First-principles data

As measured, MgSiO3 (R-3) has a highest zone-centre phonon of 802 cm⁻¹ (powder, 293 K, Raman spectroscopy). With rigid-ion Morse (force field), we obtain for MgSiO3 post-perovskite in Cmcm (remark: without LO-TO splitting) a highest Γ-point phonon frequency of 935 cm⁻¹. Calculations on HgZn4Se2Te3 in No. 160 (uniaxial ε_[11-20] = +2.4%, ε⊥ = 0) with PBEsol (remark: without LO-TO splitting) yield a highest Γ-point phonon frequency of 211 cm⁻¹. With r2SCAN, we obtain for LiAgB2Te4 in I-4 (remark: without LO-TO splitting) a highest Γ-point phonon frequency of 528 cm⁻¹. With PET-OMat-S (machine-learned potential), we obtain for Ti4Pt3Cu in No. 47 (remark: without LO-TO splitting) a highest Γ-point phonon frequency of 281 cm⁻¹. Calculations on silver iodate in No. 160 with vdW-DF3-opt2 (remark: without LO-TO splitting) yield a highest Γ-point phonon frequency of 679 cm⁻¹. Calculations on CuPtAg4 in No. 12 with r2SCAN (remark: without LO-TO splitting) yield a highest Γ-point phonon frequency of 195 cm⁻¹. With PET-OMAD-S (machine-learned potential), we obtain for AgPt in No. 129 (remark: without LO-TO splitting) a highest Γ-point phonon frequency of 183 cm⁻¹. Calculations on Ba5SeS3Te in No. 8 with r2SCAN (remark: without LO-TO splitting) yield a highest Γ-point phonon frequency of 200 cm⁻¹.